When orthorhombic silver gallium oxide AgGaO2 (No. 33) (biaxially strained by +1% in the (100) plane, cell otherwise fixed) is calculated with DFT-HSE06, the calculated direct band gap is 1.921 eV and the median optical transition energy is 8.766 eV. In the lab, unstrained AgGaO2 (Pna21) shows a band gap of 2.19 eV (powder). We ran PET-OMat-S (machine-learned potential) on tetragonal Ag2RbPS4 (No. 121) and found that its cell volume per atom is 24.0 Å³/atom. When monoclinic Bi6Se4S2Te3 (No. 12) is calculated with GFN1-xTB (tight binding), the total energy with respect to the Cm-ordered phase is 0.598 meV per atom. We ran DFT-PBEsol on trigonal Ga5ScB2N8 (No. 156) and found that its m_e* is 0.86 m₀. When tetragonal MgBeGe2As4 (No. 121) is calculated with DFT-r2SCAN (remark: doubtful: the gap is so narrow that the bands may be crossed or inverted), the calculated band gap is 0.07 eV. When CoPtFe6 (P-6m2) is calculated with DFT-PBEsol (remark: not the ground state), the DOS near E_F (about ±0.2 eV) is 1.280 states/eV per atom, the spin polarisation of the electronic states near the Fermi level is -65.59 % and the largest local spin magnetic moment μ_spin is 2.644 μ_B. When Cr4Ru (I4/m) (-3% biaxial strain in the (100) plane) is calculated with DFT-r2SCAN, the cell volume per atom is 11.4 Å³/atom. When chalcopyrite InCuS2 (No. 122) is calculated with DFT-HSE06, the calculated band gap is 1.23 eV. In experiments on it, the band gap is 1.5 eV (tetragonal, direct). We ran DFT-PBEsol on orthorhombic LaPS (No. 62) (+3% axial strain in the [100] direction) (remark: doubtful: the gap is so narrow that the bands may be inverted) and found that its m_e* is 0.33 m₀. When tetragonal CdAuAgSiSe4 (No. 82) is calculated with vdW-DF3-opt1, the cell volume per atom is 25.2 Å³/atom. When tetragonal NbRb2O3F (No. 107) is calculated with DFT-r2SCAN, the calculated direct band gap is 2.924 eV. When rhombohedral barium strontium telluride Ba4SrTe5 (No. 166) is calculated with DFT-r2SCAN, the cell volume per atom is 42.7 Å³/atom. When orthorhombic titanium bismuth antimonide Ti3Bi2Sb (No. 63) is calculated with MACE-MPA-0 (machine-learned potential), the bulk elastic modulus is 80 GPa. When rhombohedral SrB2S4 (No. 148) is calculated with DFT-HSE06, the enthalpy of formation is -1.02 eV/atom. We ran DFT-PBEsol on tetragonal Hf-Au compound HfAu4 (No. 139) and found that its enthalpy of formation is -0.38 eV/atom. When monoclinic Ca2SiS4 (No. 11) is calculated with optB88-vdW, the cell volume per atom is 22.2 Å³/atom. We ran PET-OMat-S+D3(BJ) (machine-learned potential) on rhombohedral cadmium sulfide CdS (No. 160) (+1.5% axial strain in the [1-100] direction) and found that its E_strained − E_unstrained is 0.827 meV per atom and its σ (uniaxial, tension positive) is 0.710 GPa. When triclinic Zr-Pt-Ni-Pd compound Zr4Pt2NiPd (No. 1) is calculated with BEEF-vdW, the calculated band gap is 0.00 eV. We ran GW (G0W0 from PBEsol) on tetragonal hafnium telluride HfTe (No. 129) (+3.6% (001) biaxial strain) and found that its calculated band gap is 0.00 eV. We ran DFT-PBEsol on tetragonal hafnium silicide Hf2Si (No. 140) and found that its DOS near E_F (about ±0.2 eV) is 0.410 states/eV per atom. When Cd4Zn4Se7Te (P3m1) (+4.5% shear strain between [11-20] and [0001]) is calculated with DFT-PBEsol, the E_strained − E_unstrained is 2.451 meV per atom and the shearing stress is 0.680 GPa. When trigonal PbGe14Si (No. 156) (at 2 GPa) is calculated with DFT (LDA), the DOS near E_F (about ±0.4 eV) is 0.102 states/eV per atom. We ran DFT-PBEsol on tetragonal GdSH (No. 129) (at 6 GPa) and found that its largest local spin magnetic moment μ_spin is 6.780 μ_B. We ran DFT-HSE06 on trigonal ZrHf4Se5Te5 (No. 156) (remark: doubtful: it includes the strain energy of another functional's geometry) and found that its enthalpy of formation is -1.27 eV/atom. When Mn3FePt2 (P4/mmm) is calculated with LDA (VWN), the DOS near E_F (about ±0.2 eV) is 0.976 states/eV per atom, the spin polarisation of the electronic states near the Fermi level is 41.67 % and the largest local spin magnetic moment μ_spin is 3.440 μ_B. When monoclinic C6H2I4 (No. 14) is calculated with rVV10, the crystal density is 3.900 g/cc, the mean NN distance is 1.541 Å, the unit cell dimension a is 4.286 Å, the cell length b is 11.79 Å, the unit-cell parameter c is 10.08 Å and the β (conventional cell) is 103.7 °. We ran PBEsol+DMFT on Mn3Fe3Pt2Ni2 (P4mm) (at 6 GPa) and found that its long-time d-shell moment in the paramagnet (maximum over sites) is 3.561 μ_B and its largest instantaneous d-shell magnetic moment is 3.720 μ_B. We ran DFT-HSE06 on tetragonal Ru-Ni-Pt-Al compound Ru4NiPt3Al8 (No. 139) and found that its calculated band gap is 0.00 eV. When monoclinic V2Ni2Se3S3 (No. 6) is calculated with PBEsol+DMFT, the calculated band gap is 0.00 eV. When trigonal Zn3Mg3Se2Te4 (No. 156) is calculated with DFT-PBEsol, the bulk elastic modulus is 46 GPa. We ran DFT-r2SCAN on monoclinic gallium tantalum oxide GaTaO4 (No. 12) and found that its crystal density is 6.962 g/cc, its mean NN distance is 1.892 Å, its unit cell dimension a is 12.52 Å, its cell length b is 3.811 Å, its unit-cell parameter c is 6.613 Å and its β (conventional cell) is 107.9 °. When monoclinic C6H6S6 (No. 14) is calculated with PBEsol+D3(BJ), the calculated direct band gap is 2.189 eV.